First-principles data

crystal	symmetry	case	measured	method	result
tetragonal ScTi$_{4}$N$_{5}$	#139	-	-	DFT (r2SCAN)	lowest principal value of ρ$_{e}$-ph at 300 K from the r2SCAN functional 22.62 micro-ohm cm; resistivity anisotropy ρ$_{max}$/ρ$_{min}$ (r2SCAN) 1.07; phonon-limited resistivity at 77 K from the Ziman formula (r2SCAN) 2.01 micro-ohm cm; temperature coefficient of resistivity (TCR) due to electron-phonon scattering at 300 K, calculated with r2SCAN 0.428 % per K; τ$_{Drude}$ (300 K, r2SCAN) 4.9 fs; ħω_p (r²SCAN) 6.51 eV
monoclinic ordered CuGaSe$_{0.5}$S$_{1.5}$	#5	-	-	TASK	theoretical min. direct gap minus E$_{g}$ (TASK mGGA) 0.00 eV
AlMoO4	Cmmm	start: r²SCAN	-	spin-polarised G0W0 from r2SCAN	energy of the lowest unoccupied d state above the CBM (G0W0 from r2SCAN) 0.00 eV
ZnAl2Te4	Pc	(101) surface	-	DFT (r2SCAN)	specific surface energy 0.40 J m-2
cubic HfMo	#221	-	-	DFT (r2SCAN)	elastic shear modulus 33 GPa; Young's modulus of elasticity 92 GPa
tetragonal SrPbSeS	#123	-	-	r2SCAN+rVV10	elastic shear modulus 30 GPa; Young's modulus of elasticity 76 GPa
trigonal Rb$_{2}$Co$_{2}$PtTe$_{6}$	#162	temperature: 300	-	DFT (r2SCAN)	c-axis phonon thermal conductivity κ$_{ph}$ at T = 300 K (Boltzmann transport equation, r²SCAN meta-GGA) 0.66 W/(m K)
cubic Sr$_{2}$AuSb	#225	-	-	r2SCAN+rVV10	K$_{0}$ 43 GPa
orthorhombic Li$_{2}$MgTiO$_{4}$	#31	-	Li2MgTiO4 (phase not stated): static permittivity 17.25 (ceramic, microwave frequency)	DFT (r2SCAN)	static dielectric constant κ 6.8
hexagonal PaNb$_{3}$O$_{10}$	#183	-	-	TASK	theoretical min. direct gap minus E$_{g}$ (TASK mGGA) 0.02 eV
monoclinic Nb$_{2}$PdTe$_{6}$	#12	-	-	r2SCAN+rVV10	elastic shear modulus 17 GPa; Young's modulus of elasticity 43 GPa
monoclinic Pd$_{5}$B$_{2}$	#15	-	volume 12.29 Å³/atom (diffraction)	DFT (r2SCAN)	mean atomic volume 12.4 Å^3/atom